formula; space group; system; theory; remark; result; observed
In₃Al₂As₃Sb₂; Imm2; -; PET-MAD-S 1.6+D3(BJ) (machine-learned potential); -; formation energy -0.32 eV per atom; -
AuAg₄Ga; Amm2; tin on the gallium site (Sn_Ga), 1/6 substitution; optB88-vdW; doubtful: it includes the strain energy of another functional's geometry; substitution energy 0.20 eV; -
M'-YTaO₄; P2/c; scandium on the yttrium site (Sc_Y), 1/4 substitution; HSE; -; substitution energy 0.73 eV; -
ScZnRhO4; Imma; Pb substituting for Rh, 1 in 4; r2SCAN+rVV10; -; substitution energy 1.09 eV; -
KAgZrF₆; P312; neutral helium at an interstitial site (Heᵢ), cell size N_atoms = 27; HSE; -; largest shift of a host atom 0.151 Å; -
Ti₁₀ON; P1̄; -; GGA-PBEsol; -; volume 14.5 Å³ per atom; -
LiMgFeO₃; C2; -; mBEEF; -; "calculated widest gap near the Fermi level 1.506 eV; calculated gap between filled and empty levels 1.506 eV"; -
VCr3; Cmcm; (001) surface, 4.0 Å film; GGA-PBEsol; -; density of states within about 0.2 eV of the Fermi level 1.393 states/eV per atom; -
RbLiMoO₄; P6₃; -; MACE-MPA-0 (machine-learned potential); -; volume 19.2 Å³ per atom; -
(110)-oriented Ti₂Fe surface; I4/mmm; film 12.5 angstroms in thickness; rMS-RPBEl; -; calculated band gap 0.00 eV; -
B2 RuAl; -; molybdenum on the ruthenium site (Mo_Ru), 1/16 substitution; r²SCAN; -; "lattice constant a 2.994 Å; change in volume per atom 1.197 %"; -
(110)-oriented Zr₄NbZn₅ surface; P4/mmm; film 9.5 angstroms in thickness; optB88-vdW; doubtful: it includes the strain energy of another functional's geometry; surface energy 1.69 J/m²; -
Sc₂NiAl₈; P4/mmm; zirconium on the scandium site (Zr_Sc), 1/8 substitution; HSE; -; substitution energy -0.16 eV; -
(010)-oriented Pd₈Ga₂Ge surface; Immm; film 10.5 angstroms in thickness; HSE; -; work function 4.84 eV; -
CdHgTe2; P3121; neutral Cu interstitial, 36-atom cell, from the pure elements; GGA-PBEsol; -; formation energy 0.88 eV; -
BaSr3Zn2; P4mm; (110) surface, 5.5 Å film; HISS; -; calculated band gap 0.00 eV; -
CrAs₂; Pnn2; sulfur on the arsenic site (S_As), 1/24 substitution; HSE; -; calculated gap between filled and empty levels 0.000 eV; -
IrNi₂AgO₆; R3; fluorine on the oxygen site (F_O) (4-fold site), 1/24 substitution; r²SCAN; doubtful; substitution energy -1.50 eV; -
(010)-oriented RbTlCdSe₂ surface; C2/m; film 6.6 angstroms in thickness; HISS; -; electron affinity 2.12 eV; -
Li₃PS₄; I4̄2m; -; r²SCAN; -; mean electron effective mass 1.11 electron masses; -
CaMgCu; P6̄2m; -; GGA-PBEsol; -; density of states within about 0.2 eV of the Fermi level 0.607 states/eV per atom; -
Mg₄ZnSSe₄; P1; -; SCAN0; -; calculated band gap 4.51 eV; -
Zr2GeSiO8; P2/m; -; GGA-PBEsol; -; volume 10.7 Å³ per atom; -
Sr₂SnRuO₆; C2/m; -; DFT-LDA; -; net magnetic moment 0.20 μB per atom; -
LiCrSe₂; R3̄m; -; HSE; -; "hole mass (harmonic mean over directions) 0.555 m_e; largest spin moment on one atom 3.159 μB"; -
GeS; P3m1; 2D sheet, layer count 3; HSEsol; doubtful; ionization potential 6.66 eV; GeS (orthorhombic layered, Pnma): ionisation energy 5.74 eV (XPS)
BSeS; P1̄; antimony on the selenium site (Sb_Se), 1/12 substitution; r2SCAN+D3(BJ); -; substitution energy 1.23 eV; -
Mg3Zn2Sn; P4/mmm; (110) surface, 4.7 Å film; r²SCAN; doubtful; density of states within about 0.2 eV of the Fermi level 0.289 states/eV per atom; -
(100)-oriented ordered Ga₀.₅Al₀.₅N surface; Pca2₁; film 10.9 angstroms in thickness; DFT-LDA; doubtful: it includes the strain energy of another functional's geometry; surface energy 2.16 J/m²; -
Cr₃Co; Immm; -; r²SCAN; doubtful; volume 11.2 Å³ per atom; -
Ta₄CrMo₅C₄N₆; Cm; intermediate pair; HSE; -; "density of states within about 0.4 eV of the Fermi level 0.120 states/eV per atom; spin polarisation near the Fermi level 22.53 %; net spin moment of the cell 2.8 μB; largest spin moment on one atom 2.535 μB"; -
(100)-oriented Sr₂CdAs₂ surface; Cmc2₁; film 8.8 angstroms in thickness; HSE; -; ionization potential 3.98 eV; -